Computed values

Q: What does v2-sregTM give for TiPt2SSe5 (P3m1, No. 156) (+3% biaxial strain in the (0001) plane, other dimensions held) (remark: doubtful: the average over energy may be far from the value at the Fermi level itself, and can even change the other way)?
A: The average DOS within approximately ±0.2 eV of the Fermi level is 0.186 states/eV per atom.

Q: What does vdW-DF-cx give for L12 Pt3Sn (-2% uniaxial strain along [111])?
A: The average DOS within approximately ±0.2 eV of the Fermi level is 0.311 states/eV per atom, the mean carrier speed at the Fermi energy is 2.980 10⁵ m/s, the E_strain is 4.282 meV/atom and the uniaxial stress (tension positive) is -4.466 GPa.

Q: What does PBEsol give for Ti2Ni2Au intermetallic (P4/mbm, No. 127)?
A: The average DOS within approximately ±0.2 eV of the Fermi level is 0.634 states/eV per atom.

Task: estimate the HSE06 result for Ta2MoS4Se2 (P-6m2) (+1.5% biaxial strain in the (0001) plane).
Answer: average DOS within approximately ±0.2 eV of the Fermi level 0.417 states/eV per atom

Q: What does LDA give for cubic Mn3Ga (Fm-3m) (at 1.5 GPa)?
A: The average DOS within approximately ±0.2 eV of the Fermi level is 1.172 states/eV per atom, the mean carrier speed at the Fermi energy is 1.673 10⁵ m/s, the spin polarization near the Fermi level is 80.35 % and the largest single-site spin moment (m_max) is 1.926 μ_B.
As measured, Mn3Ga (I4/mmm) at ambient pressure has an ordered moment of 3 μB (powder, for Mn, neutron diffraction).

Task: estimate the r2SCAN result for IrZrTe4 (iridium zirconium telluride) (P2/m, No. 10).
Answer: average DOS within approximately ±0.2 eV of the Fermi level 0.413 states/eV per atom

Q: What does r²SCAN+D3(BJ) give for W2TaSe6 (tungsten tantalum selenide) (Cm, No. 8)?
A: The average DOS within approximately ±0.2 eV of the Fermi level is 0.359 states/eV per atom.

Q: What does r2SCAN give for a 2D sheet of TaMoS2Se2 (+4% uniaxial strain along a shortest lattice vector, other dimensions held)?
A: The average DOS within approximately ±0.2 eV of the Fermi level is 0.409 states/eV per atom, the E_strain is 17.65 meV/atom and the uniaxial stress as force per unit width (positive for tension) is 4.254 N/m.

Q: What does r2SCAN give for Ti4IrCo (P4/mmm)?
A: The average DOS within approximately ±0.2 eV of the Fermi level is 0.548 states/eV per atom and the spin polarization near the Fermi level is 4.36 %.

Task: estimate the r2SCAN result for Mn3Pd4 intermetallic (C2/m, No. 12) (remark: not the ground state).
Answer: average DOS within approximately ±0.2 eV of the Fermi level 0.363 states/eV per atom, spin polarization near the Fermi level -26.87 %, Hill shear modulus 44.50 GPa, Young's modulus (Voigt–Reuss–Hill average) 120.2 GPa, largest single-site spin moment (m_max) 4.195 μ_B and ν_VRH 0.350

Task: estimate the HSE06 result for Sc2Fe2Al intermetallic (Immm, No. 71).
Answer: average DOS within approximately ±0.2 eV of the Fermi level 0.511 states/eV per atom, spin polarization near the Fermi level -13.85 % and largest single-site spin moment (m_max) 2.801 μ_B

Task: estimate the LDA result for Ta3W2Nb3 intermetallic (Imm2, No. 44) (at 8 GPa).
Answer: average DOS within approximately ±0.2 eV of the Fermi level 1.010 states/eV per atom

Task: estimate the LDA result for Ti (Fm-3m).
Answer: average DOS within approximately ±0.2 eV of the Fermi level 1.577 states/eV per atom, mean carrier speed at the Fermi energy 3.791 10⁵ m/s, Hill shear modulus 33.43 GPa, Young's modulus (Voigt–Reuss–Hill average) 92.01 GPa, single-crystal elastic constant C11 143.1 GPa and single-crystal elastic constant C12 114.2 GPa
In the lab, Ti (P63/mmc) shows a shear modulus of 44.8 GPa (polycrystal, 298 K) and a Young's modulus of 120 GPa (typical value).

Q: What does TPSS give for Pt2SeO (P4/mmm)?
A: The average DOS within approximately ±0.2 eV of the Fermi level is 0.604 states/eV per atom and the mean carrier speed at the Fermi energy is 7.234 10⁵ m/s.

Task: estimate the BEEF-vdW result for Rb2TaBr6 (Fm-3m).
Answer: average DOS within approximately ±0.2 eV of the Fermi level 1.220 states/eV per atom, Hill shear modulus 5.67 GPa, Young's modulus (Voigt–Reuss–Hill average) 14.60 GPa, single-crystal elastic constant C11 16.27 GPa, single-crystal elastic constant C12 9.04 GPa and single-crystal elastic constant C44 7.66 GPa

Task: estimate the TASK result for SrCaCu2O4 (strontium calcium copper oxide) (I4/mmm, No. 139).
Answer: average DOS within approximately ±0.2 eV of the Fermi level 0.180 states/eV per atom

Task: estimate the BEEF-vdW result for Hf3NbRu3Co intermetallic (Amm2, No. 38).
Answer: average DOS within approximately ±0.2 eV of the Fermi level 0.520 states/eV per atom, spin polarization near the Fermi level 24.33 % and largest single-site spin moment (m_max) 1.302 μ_B

Task: estimate the r²SCAN+SOC result for Sc4ZrHg (P4/mmm).
Answer: average DOS within approximately ±0.2 eV of the Fermi level 1.374 states/eV per atom

Q: What does rMS-RPBEl give for LuScSi (lutetium scandium silicide) (I4/mmm, No. 139) (-1% biaxial strain in the (001) plane)?
A: The average DOS within approximately ±0.2 eV of the Fermi level is 1.075 states/eV per atom, the E_strain is 3.242 meV/atom and the mean in-plane normal stress in the tension-positive convention is -1.847 GPa.

Q: What does r2SCAN give for La2NiO4 (I4/mmm)?
A: The average DOS within approximately ±0.2 eV of the Fermi level is 0.035 states/eV per atom, the spin polarization near the Fermi level is 38.32 % and the largest single-site spin moment (m_max) is 1.658 μ_B.
In experiments on La2NiO4 (phase not stated), the ordered moment is 1.68 μB (for Ni, neutron diffraction).

Q: What does HSE06 give for Co2PtNi4 intermetallic (Imm2, No. 44)?
A: The average DOS within approximately ±0.2 eV of the Fermi level is 0.315 states/eV per atom, the spin polarization near the Fermi level is -30.82 % and the largest single-site spin moment (m_max) is 2.224 μ_B.

Q: What does HSE06 give for Mg2CdSnSe4 (magnesium cadmium tin selenide) (Pmm2, No. 25) (on the lattice of Mg2PbSnSe4)?
A: The average DOS within approximately ±0.2 eV of the Fermi level is 0.040 states/eV per atom.

Q: What does PBEsol give for IrPtCuAl6 intermetallic (P4mm, No. 99)?
A: The average DOS within approximately ±0.2 eV of the Fermi level is 0.433 states/eV per atom.

Q: What does LDA give for PtSbSe (Pmn2_1, No. 31)?
A: The average DOS within approximately ±0.2 eV of the Fermi level is 0.496 states/eV per atom, the Hill shear modulus is 33.48 GPa, the Young's modulus (Voigt–Reuss–Hill average) is 92.03 GPa, the total-energy difference E − E_P213 is 49.20 meV/atom, the ν_VRH is 0.375 and the longitudinal sound speed in the polycrystalline material is 4.093 km/s.